First-principles data

crystal; symmetry; theory; cell volume per atom [Å^3/atom]; observed
intermetallic HfRh₃; #221; r²SCAN+D3(BJ); 15; volume 14.96 Å³/atom (diffraction)
intermetallic CoCuSn; #194; DFT-PBEsol; 14; -
α-tungsten diphosphide; -; DFT-PBEsol; 14; volume 14.60 Å³/atom (diffraction)
ordered GeTe₀.₇₅Se₀.₂₅; #160; DFT (LDA); 25; -
Ba₂NbRuO₆ (barium niobium ruthenium oxide); #225; PW91; 13; -
SnSi₂Ge₃; #31; PET-OMAD-S (machine-learned potential); 23; -
alpha-rhodium(III) oxide; -; DFT-PBE; 11; -
Hf₃S₄Se₂; #8; PBE+D3(BJ); 22; -